First-principles data

- Mg8V5O16 (P1): r2SCAN+U energy of a vacancy of O in a face 4.39 eV
- Ag₇La₈NaO₁₆ (P1̄, #2), (213) facet: r2SCAN surface energy 0.57 J/m2
- Ti₄YLa₃O₁₄ (R3̄m, #166): r2SCAN calculated band gap 3.30 eV
- silver(I) molybdate (Fd3̄m, #227): HSE06 calculated least direct gap 3.59 eV [measured: optical gap = 3.38 eV (the highest of five samples, the lowest being 3.30 eV, at an unstated temperature, by diffuse reflectance, on a powder)]
- Zr6FeTe2 (P-62m): r2SCAN (remark: the magnetic order is undecided) largest atomic moment 1.82 μB, magnetisation 0.08 T, size of the spin polarisation at Fermi level 3 %
- In₂Ca₃Ge₃ (Pnma, #62), (201) facet: r2SCAN work function 3.01 eV
- TaAs (I41md), (105) surface: r2SCAN surface energy 2.08 J/m2
- ReCr₄ (I4/m, #87), (501) facet: r2SCAN work function 4.11 eV